DFT (PBEsol) run on C15 YbFe2 (space group No. 227), neutral Fe-site vacancy, 24-atom cell (remark: doubtful) finished: DOS within ~0.4 eV of E_F = 3.463 states/eV per atom, cell spin magnetic moment = 24.3 Bohr magnetons
hybrid DFT (HSE06) run on FeCuAl (space group P4/nmm), (100) surface, 5.8 Å film finished: calculated band-gap energy = 0.00 eV
DFT (r2SCAN) run on CaMgLaPt2 (space group No. 22) finished: density = 8.424 g/cm^3, avg. NN distance r_NN = 2.872 Å, average distance d_avg from Mg to the 8 nearest atoms = 2.926 Å, average distance d_avg from Ca to the 8 nearest atoms = 2.926 Å
DFT (PBEsol) run on V3Zn3Al (space group No. 176) finished: cell volume per atom = 13.5 Å3/atom
DFT (PBEsol) run on GaP (001) surface (space group No. 136), 5.8 Å film finished: electron affinity (EA) = 4.80 eV; vs measured: GaP (F-43m): electron affinity 3.8 eV
DFT (PBEsol) run on TiMo2RuN4 (11-20) surface (space group No. 164), 7.1 Å film finished: E_surf = 2.40 J/m²
hybrid DFT (HSE06) run on NbMo5 (space group No. 12), Ta at the Nb position, 1 in 6 finished: substitution energy E_sub = -0.16 eV
DFT (r2SCAN) run on monoclinic ScOF (space group P21/c) finished: closest atom–atom distance = 2.073 Å
rev-vdW-DF2 run on SbTe (space group No. 164), I at the Te position (site 2 of 3), 1 in 24 (remark: doubtful) finished: substitution energy E_sub = 0.06 eV
DFT (r2SCAN) run on Rb2HgO2 (110) surface (space group No. 139), 8.7 Å film finished: electron affinity (EA) = 1.40 eV
hybrid DFT (HSE06) run on Ga5Al3As4Sb4 (space group Cm), neutral As-on-Sb antisite (site 3 of 4), 32-atom cell, from the pure elements (remark: doubtful: it includes the strain energy of another functional's geometry) finished: energy of formation = -0.62 eV
PBEsol+SOC run on Li4Sr3Si2N6 (space group No. 12), neutral Si-site vacancy, 45-atom cell (remark: doubtful: the moment doesn't fit the electron count, so bands are partly filled on this k-mesh) finished: cell spin magnetic moment = 3.524 Bohr magnetons, maximum site-projected spin moment = 0.585 Bohr magnetons, max. abs. orbital moment on a single atom = 0.001 Bohr magnetons
DFT (PBEsol) run on CdTaNbO6 (space group No. 8) finished: mean electronic dielectric constant ε_∞ = 4.699, static refractive index n(0) averaged over directions = 2.168
DFT (r2SCAN) run on Cu2CoTi3S8 (space group No. 166), Br at the S position (next to 1 Cu and 3 Ti), 1 in 16 finished: DOS within ~0.4 eV of E_F = 0.329 states/eV per atom, maximum site-projected spin moment = 1.951 Bohr magnetons
WC run on Pt2In3 (space group No. 164) finished: DOS within ~0.4 eV of E_F = 0.251 states/eV per atom
DFT (LDA) run on NbPt2 (space group No. 71), In at the Pt position, 1 in 18 finished: DOS within ~0.4 eV of E_F = 0.544 states/eV per atom
rev-vdW-DF2 run on CaCuBi (space group P4/nmm) finished: DOS within ~0.4 eV of E_F = 0.175 states/eV per atom
PET-MAD-S 1.6 (machine-learned potential) run on FrPbBi (010) surface (space group No. 44), 14.3 Å film finished: E_surf = 0.18 J/m²
hybrid DFT (HSE06) run on Ga8PAs6Sb (space group Cm), Ge substituting for As (site 4 of 6), 16.7% Ge finished: calculated largest gap near E_F = 0.217 eV, calculated occupied-unoccupied gap = 0.000 eV
hybrid DFT (HSE06) run on Ti3PdNi3P4 (space group Pm) finished: DOS within ~0.4 eV of E_F = 0.222 states/eV per atom
r2SCAN+rVV10 run on CaTi2O4-type MgAl2O4, Ti at the Mg position, 1 in 6 finished: substitution energy E_sub = 1.94 eV
DFT (PBEsol) run on CrMnSb2O8 (100) surface (space group No. 65), 9.6 Å film (remark: not the ground state; doubtful: this method may have relaxed the cell to another structure than the given one) finished: work function = 5.58 eV
DFT (PBEsol) run on Ga2AlAsSb2 (space group No. 6), Zn at the Ga position (site 1 of 4), 1 in 8 finished: substitution energy E_sub = 0.48 eV
HSE12s run on TaTi5C4Si2 (space group No. 164), W at the Ti position (site 1 of 3), 1 in 20 finished: DOS within ~0.4 eV of E_F = 0.265 states/eV per atom
DFT (r2SCAN) run on TlMnAsI6 (11-20) surface (space group No. 149), 3.7 Å film finished: maximum site-projected spin moment = 4.390 Bohr magnetons
DFT (PBEsol) run on LaMn6Sn4Ge2 (space group P6/mmm), (10-11) surface, 4.1 Å film finished: work function = 4.49 eV
DFT (r2SCAN) run on Al27Cu2Ni16 (space group No. 160), far pair finished: DOS within ~0.4 eV of E_F = 0.237 states/eV per atom, pair interaction energy E_int (negative values indicate attraction) = 0.005 eV
hybrid DFT (HSE06) run on GdYNb2O8 (space group No. 119) finished: maximum site-projected spin moment = 6.844 Bohr magnetons
PET-OMat-S (machine-learned potential) run on MgVCo2 (110) surface (space group No. 123), 6.1 Å film finished: E_surf = 1.91 J/m²
MACE-MPA-0 (machine-learned potential) run on ScBiO3 (001) surface (space group No. 14), 11.3 Å film finished: E_surf = 0.39 J/m²
optPBE-vdW run on V3PdCu (space group No. 107) finished: DOS within ~0.2 eV of E_F = 0.925 states/eV per atom
vdW-DF3-opt2 run on ScTlGeCl6 (space group No. 149) (remark: doubtful: it includes the strain energy of another functional's geometry) finished: formation energy = -1.62 eV per atom